* CaH4O2BrCl (space group Imm2): MACE-MPA-0 (machine-learned potential) (remark: without LO-TO splitting) highest Γ-point phonon frequency 3493 cm^-1
* TiNi2 (space group Cmcm): HSE06 (remark: without LO-TO splitting) highest Γ-point phonon frequency 300 cm^-1
* Rh3Ru (space group Pm-3m): PET-OMat-S (machine-learned potential) (remark: without LO-TO splitting) highest Γ-point phonon frequency 201 cm^-1
* AgCuSn2 (space group P4/mmm): HSE06 (remark: without LO-TO splitting) highest Γ-point phonon frequency 115 cm^-1
* ordered CuIn0.5Al0.5Se2 (space group I-4): PBEsol (remark: without LO-TO splitting) highest Γ-point phonon frequency 338 cm^-1
* TaO (space group R-3m), on the lattice of VO: PBEsol (remark: without LO-TO splitting) highest Γ-point phonon frequency 717 cm^-1
* L12 Mn3Ge (space group Pm-3m), -2.4% uniaxial strain along [001]: CHGNet 0.3.0 (machine-learned potential) (remark: without LO-TO splitting) highest Γ-point phonon frequency 162 cm^-1
* CaF2-type PtAl2, -1.2% uniaxial strain along [111]: SevenNet-l3i5 (machine-learned potential) (remark: without LO-TO splitting) highest Γ-point phonon frequency 238 cm^-1
* ScTiNi4Al2 (space group P4/mmm): PBEsol (remark: without LO-TO splitting) highest Γ-point phonon frequency 355 cm^-1
* Mg4IrCu (space group I422): PBEsol (remark: without LO-TO splitting) highest Γ-point phonon frequency 299 cm^-1
* BaAg2GeSSe3 (space group P1), +2% uniaxial strain along [100], other dimensions held: HSE06 (remark: without LO-TO splitting) highest Γ-point phonon frequency 370 cm^-1
* Nb6RhNi (space group Pm-3): HSE06 (remark: without LO-TO splitting) highest Γ-point phonon frequency 317 cm^-1
* Pb4SnSSe4 (space group R3m): PBEsol (remark: without LO-TO splitting) highest Γ-point phonon frequency 201 cm^-1
* Cr3Co4Zn (space group R-3m): PBEsol (remark: without LO-TO splitting) highest Γ-point phonon frequency 277 cm^-1
* Ga2AlNSb2 (space group Imm2): LDA (remark: without LO-TO splitting) highest Γ-point phonon frequency 543 cm^-1
* Ba2ScBiO6 (space group R-3): r²SCAN (remark: doubtful; without LO-TO splitting) highest Γ-point phonon frequency 713 cm^-1
* LaSeO3F (space group P-1), -3% uniaxial strain along [001]: PBEsol (remark: without LO-TO splitting) highest Γ-point phonon frequency 824 cm^-1
* Ni2SiO4 (space group Fd-3m), +0.8% biaxial strain in the (110) plane: rigid-ion Morse (force field) (remark: without LO-TO splitting) highest Γ-point phonon frequency 881 cm^-1; vs lab value: unstrained Ni2SiO4 (Fd-3m): highest zone-centre phonon = 848 cm⁻¹ (Raman)
* Ti2MoAlN2 (space group Imm2), at 12 GPa: PBEsol (remark: without LO-TO splitting) highest Γ-point phonon frequency 717 cm^-1
* SrLaPt2Ga2 (space group P-3m1): PBEsol (remark: without LO-TO splitting) highest Γ-point phonon frequency 198 cm^-1
* MgNb2O5 (space group Cmcm), on the lattice of MgTi2O5: SevenNet-l3i5 (machine-learned potential) (remark: without LO-TO splitting) highest Γ-point phonon frequency 880 cm^-1
* HfIr2Si2 (space group I4/mmm), on the lattice of HfNi2Si2: PET-OMat-S (machine-learned potential) (remark: without LO-TO splitting) highest Γ-point phonon frequency 687 cm^-1
* Zn2Zr3O8 (space group C2/m): PBE0 (remark: without LO-TO splitting) highest Γ-point phonon frequency 677 cm^-1
* AgCuIn (space group I4mm), -4.5% biaxial strain in the (100) plane: PBEsol (remark: without LO-TO splitting) highest Γ-point phonon frequency 177 cm^-1
* ordered RuCuZn1.5Cd0.5 (space group Fmmm), +2% biaxial strain in the (001) plane: PBEsol (remark: without LO-TO splitting) highest Γ-point phonon frequency 282 cm^-1
* Se (space group P3221): HSE06+D3 (remark: without LO-TO splitting) highest Γ-point phonon frequency 290 cm^-1; vs lab value: Se (trigonal, P3121): highest zone-centre phonon = 237 cm⁻¹ (A1 Raman)
* Zn2SnTe2Se2 (space group P2), at 6 GPa: r²SCAN (remark: without LO-TO splitting) highest Γ-point phonon frequency 236 cm^-1
* Pb3Sn2Se5 (space group R-3m): PBEsol (remark: without LO-TO splitting) highest Γ-point phonon frequency 154 cm^-1
* delafossite CuInO2 (space group R-3m), -0.75% uniaxial strain along [11-20]: PBEsol (remark: without LO-TO splitting) highest Γ-point phonon frequency 657 cm^-1; vs lab value: unstrained CuInO2 (3-layer polytype, R-3m): highest zone-centre phonon = 678 cm⁻¹ (powder, Raman)
* CsOsF6 (space group R-3), +3% uniaxial strain along [1-100], other dimensions held: r²SCAN (remark: without LO-TO splitting) highest Γ-point phonon frequency 672 cm^-1
* Ta2Nb2Pt (space group Cm), +3.6% uniaxial strain along [010]: r²SCAN (remark: without LO-TO splitting) highest Γ-point phonon frequency 239 cm^-1
* CdTe, +1.12% shear strain between [001] and [110]: r²SCAN (remark: without LO-TO splitting) highest Γ-point phonon frequency 136 cm^-1; vs lab value: unstrained CdTe (F-43m): highest zone-centre phonon = 141 cm⁻¹ (Raman scattering)